Task: estimate the r2SCAN+D3(BJ) result for TaWMoSe6 (Cm, #8).
Answer: cell volume per atom 20.8 Å³ per atom

Q: What does r2SCAN meta-GGA give for LaScPt2Zn (I-4m2, #119)?
A: The cell volume per atom is 20.9 Å³ per atom.

Q: What does r2SCAN meta-GGA give for Ti6V6MnCu2 (Fmmm, #69)?
A: The cell volume per atom is 14.2 Å³ per atom.

Task: estimate the PET-OMat-S (machine-learned potential) result for CuAl2PSe2 (F222).
Answer: cell volume per atom 21.7 Å³ per atom

Task: estimate the DFT (PBEsol) result for Hf2Pt2AlSb (I-42d).
Answer: cell volume per atom 20.2 Å³ per atom

Task: estimate the DFT (PBEsol) result for CsK2CdF5 (Immm, #71).
Answer: cell volume per atom 19.4 Å³ per atom

Task: estimate the SevenNet-0 (machine-learned potential) result for IrCoAl2 (P4/mmm).
Answer: cell volume per atom 12.6 Å³ per atom

Q: What does MACE-MPA-0 (machine-learned potential) give for delta-chromium metal?
A: The cell volume per atom is 11.9 Å³ per atom.
Measurements on Cr (Im-3m) find a volume of 11.99 Å³/atom (diffraction).

Task: estimate the SevenNet-0 (machine-learned potential) result for Cu2InSn (Pmmn, #59).
Answer: cell volume per atom 19.2 Å³ per atom

Q: What does r2SCAN meta-GGA give for Ag3Zn6GaB2O12 (I222, #23)?
A: The cell volume per atom is 11.1 Å³ per atom.

Task: estimate the r2SCAN meta-GGA result for NiCu2AgAl (Pm, #6).
Answer: cell volume per atom 13.2 Å³ per atom

Q: What does r2SCAN+D3(BJ) give for YbLu3O4Cl4 (Pm, #6)?
A: The cell volume per atom is 18.2 Å³ per atom.

Q: What does PET-OMat-S (machine-learned potential) give for Hf2ZrPdNiCuAl3 (Pm, #6)?
A: The cell volume per atom is 16.6 Å³ per atom.

Task: estimate the DFT (PBEsol) result for CoIn (P6/mmm, #191).
Answer: cell volume per atom 16.8 Å³ per atom

Task: estimate the mBEEF result for VTa2Si2 (P4/mbm).
Answer: cell volume per atom 14.5 Å³ per atom

Q: What does r2SCAN meta-GGA give for Ca4MnCoTa2O12 (P-1)?
A: The cell volume per atom is 11.6 Å³ per atom.

Q: What does SevenNet-l3i5 (machine-learned potential) give for FeAuZn (P4/nmm, #129) (remark: doubtful: it relaxed to a cell whose proportions differ from the given one's by over 8%)?
A: The cell volume per atom is 14.4 Å³ per atom.

Q: What does MACE-MPA-0 (machine-learned potential) give for Rh6CoCuGa8 (I4/mmm)?
A: The cell volume per atom is 13.7 Å³ per atom.

Q: What does DFT (PBEsol) give for InNiGe (F-43m, #216)?
A: The cell volume per atom is 17.2 Å³ per atom.

Task: estimate the r2SCAN meta-GGA result for Fe4PdNi7 (Cmmm, #65).
Answer: cell volume per atom 11.4 Å³ per atom

Q: What does PET-OMat-S (machine-learned potential) give for TiNbSi (Ima2, #46)?
A: The cell volume per atom is 16.0 Å³ per atom.

Task: estimate the rVV10 result for Ga2S2Te (R-3m, #166).
Answer: cell volume per atom 22.6 Å³ per atom

Q: What does DFT (PBEsol) give for La3Ni (Pnma, #62)?
A: The cell volume per atom is 28.3 Å³ per atom.

Task: estimate the MS-B86bl result for TaMoC2 (P4/mmm, #123).
Answer: cell volume per atom 10.7 Å³ per atom